Computed values

When a (311) slab of cubic PoO2 (Fm-3m, cubic) is calculated with r²SCAN, the E_vac − E_VBM is 5.6 eV.
When 6H-Ba3SrTa2O9 is calculated with r²SCAN, the computed E_g^dir is 4.69 eV.
When CsCeZnTe3 (Cmcm) is calculated with r2SCAN+rVV10, the ρ_calc is 5.31 g/cm³, the ΔE vs. competing phases is -11 meV/atom and the crystal binding energy relative to isolated atoms is 3.70 eV per atom.
When orthorhombic Ho2Ni2Pb (Cmmm, orthorhombic) is calculated with r²SCAN, the formation enthalpy is -0.6 eV per atom.
We ran r²SCAN on monoclinic Y3RuGe3 (C2/m, monoclinic) and found that its ρ_calc is 6.54 g/cm³, its ΔE vs. competing phases is -3 meV/atom, its crystal binding energy relative to isolated atoms is 5.24 eV per atom and its D(E_F) is 0.42 per eV per atom.
We ran PBEsol on a (201) slab of monoclinic SrRh3Sb2 (C2/m, monoclinic) and found that its surface energy σ is 1.2 J m-2.
We ran r²SCAN on ZrTiMo (P4/nmm) (face: (1 1 0)) and found that its surface energy of the most stable (110) termination is 1.69 J m-2.
When Zn2SnSiAs4 (I-4) is calculated with HSEsol, the computed E_g^dir is 1.44 eV, the computed energy gap including spin-orbit interaction is 1.32 eV, the ρ_calc is 5.24 g/cm³ and the ΔE vs. competing phases is 7 meV/atom.
When tetragonal SnGe2O6 (P42/mnm, tetragonal) is calculated with r²SCAN, the modulus of rigidity is 126 GPa and the Young's modulus is 320 GPa.
When monoclinic Ba5Sb2O2 (C2/m, monoclinic) is calculated with HSE06, the computed E_g^dir is 0.45 eV.
We ran a hybrid's calculation of manganese's light (HSE06 ΔSCF on r2SCAN+U's structure, scaled to measurement) on monoclinic Sr2CaWO6 (P21/c, monoclinic) and found that its Mn²⁺ emission energy is 1.886 eV.
We ran r2SCAN+rVV10 on the (010) surface of Ag2HgGeS4 (Pc) and found that its E_vac − E_VBM is 5.9 eV.
We ran the study of a defect (r2SCAN, along one configuration coordinate) on a Si-on-vanadium substitution in thortveitite-type Zn2V2O7 and found that its defect Huang-Rhys factor S is 18.6 and its width of the acceptor-related luminescence band at room temperature is 0.673 eV.
We ran r²SCAN on RbLiMoO4 (Cc) and found that its formation enthalpy is -2.3 eV per atom.
When Ti2IrGa3 (P63/mmc) is calculated with r²SCAN, the ρ_calc is 8.91 g/cm³, the ΔE vs. competing phases is 19 meV/atom, the crystal binding energy relative to isolated atoms is 4.82 eV per atom and the D(E_F) is 0.45 per eV per atom.
When triclinic RuHg7As16 (P1, triclinic) is calculated with HSE06, the computed E_g^dir is 0.25 eV.
When a B-on-C substitution in β-SiC is calculated with the study of a defect (r2SCAN, against HSE06's band edges, with one trapped carrier's self-interaction removed), the energy of formation of the defect with the Fermi energy at the gap centre, in the growth limit that favours it is 1.88 eV.
We ran r2SCAN+rVV10 on the (112) surface of BaTl2Sb (P4/mmm) and found that its work function is 3.1 eV.
We ran r2SCAN+rVV10 on a (51-1) slab of monoclinic Co2Ni5 (C2/c, monoclinic) and found that its work function is 4.9 eV.
When monoclinic Cu32Cd15PtO64 (C2, monoclinic) is calculated with r2SCAN+U (remark: the magnetic order is undecided), the maximum local moment m_max is 0.55 μ_B, the μ_0M is 0.00 T and the ferromagnetic stabilization energy relative to the lowest competing magnetic order is -1 meV per magnetic atom.
When monoclinic Sc2Hf2N3 (C2/m, monoclinic) is calculated with r²SCAN, the formation enthalpy is -1.8 eV per atom.
When monoclinic Na4Sn3S8 (C2/c, monoclinic) is calculated with r2SCAN+rVV10, the modulus of rigidity is 13 GPa and the Young's modulus is 35 GPa.
We ran r2SCAN+rVV10 on cubic Ba6Mg23 (Fm-3m, cubic) and found that its ρ_calc is 2.64 g/cm³, its ΔE vs. competing phases is -2 meV/atom, its crystal binding energy relative to isolated atoms is 1.99 eV per atom and its D(E_F) is 0.63 per eV per atom.
We ran r²SCAN on tetragonal SrMg12 (I4/mmm, tetragonal) and found that its incompressibility is 36 GPa.